Computed values

compound; space group; theory; atomic volume [Å3/atom]; lab value
Y₂Bi₁₂PtRuO₂₄; P-1; DFT (r2SCAN); 16.8; -
BeSiSb₂; I-42d; DFT (r2SCAN); 24.6; -
Cs₂Zr₉Ru₁₂Al₅Sb₂; P-4m2; DFT (r2SCAN); 21.9; -
Sr₂Bi₂Se₅; P-3m1; r2SCAN+rVV10; 29.7; -
Zr₂InN MAX phase; -; DFT (r2SCAN); 17.5; -
Cu₂HfI₆; P2₁/c; r2SCAN+D4; 36.0; -
Y₄Pt₂N; Pbam; DFT (r2SCAN); 22.6; -
6H-RbMgCl₃; -; r2SCAN+rVV10; 24.9; volume = 25.54 Å³/atom (diffraction)